Q: What does PET-MAD-S 1.6 (machine-learned potential) give for Ga2Pt (#140)?
A: The formation energy from the elements is -0.50 eV/atom.

In the lab, Bi2Te3 (R-3m) shows a volume of 33.87 Å³/atom (diffraction).
Task: estimate the PET-OMAD-S+D3(BJ) (machine-learned potential) result for alpha-bismuth(III) telluride.
Answer: volume per atom 31.5 Å^3/atom